Crystal	Symmetry	Case	Functional	Remark	Result	measured
SrB6 (strontium boride)	No. 221	(110) facet, t_film = 11.8 Å	PBEsol+D3	doubtful: it includes the strain energy of another functional's geometry	surface energy σ 3.27 J m⁻²	-
cadmium lead selenide (CdPb3Se4)	No. 221	-	PET-OMAD-S (machine-learned potential)	-	cell volume per atom 27.0 Å3/atom	-
Cd2HgS2Te	P3m1	-	r2SCAN	-	cell parameter a 4.321 Å; unit-cell parameter c 10.63 Å; crystal density 5.961 g/cm^3; average distance from each atom to its closest neighbor 2.601 Å; shortest interatomic distance d_min 2.550 Å	-
K (elemental potassium)	No. 225	-	PBE	doubtful	cell volume per atom 73.8 Å3/atom	K (Im-3m): volume = 71.77 Å³/atom (66 K, diffraction)
scheelite strontium tungsten oxide	No. 88	neutral W(i) center, 24-atom host supercell, chemical potentials taken from the elemental phases	PBEsol	doubtful	E_f 4.23 eV	-
monoclinic zinc tungsten oxide	-	(001) facet, t_film = 7.4 Å	HSE06@PBE	-	VBM depth below vacuum 8.87 eV	-
cubic boron monoarsenide	No. 216	neutral B(As) center, supercell of 32 atoms, under arsenic-rich conditions	r2SCAN	-	E_f 2.99 eV	-
rutile HfO2	P42/mnm	-	HSE06@PBE	-	computed VBM–CBM gap 5.68 eV	HfO2 (amorphous): band gap = 5.7 eV (electron energy loss spectroscopy)
CoAl	-	(110) film, about 8 Å thick, with Pt for the outermost Al	LDA	-	DOS near EF (about ±0.2 eV) 1.270 states/eV per atom; spin polarization around the Fermi energy -51.40 %; largest on-site spin moment 1.289 Bohr magnetons	-
titanium niobium oxide (TiNbO4)	No. 65	(010) facet, t_film = 13.6 Å	CHGNet 0.3.0 (machine-learned potential)	-	surface energy σ 0.33 J m⁻²	-
HfZr intermetallic	No. 187	(11-20) facet, t_film = 7.9 Å	r2SCAN	doubtful	DOS near EF (about ±0.2 eV) 0.685 states/eV per atom	-
SiGe	No. 44	(010) facet, film thickness: 12.9 Å, termination: H	PBE	-	VBM depth below vacuum 4.37 eV	-
pyrite-type nickel disulphide	No. 205	(001) facet, t_film = 5.5 Å	MACE-MPA-0 (machine-learned potential)	-	surface energy σ 0.18 J m⁻²	-
WSSe	No. 160	-	r2SCAN	-	me* 0.49 mₑ	-
lithium barium nitride (Li4BaN2)	No. 141	-	PBEsol	-	lowest optical-branch frequency at the BZ center (negative for an imaginary mode) 57.03 cm⁻¹	-
barium zirconium tin oxide (Ba2ZrSnO6)	No. 225	Cl(O) center, 1/24 substitution	PBE	-	substitutional energy 4.97 eV	-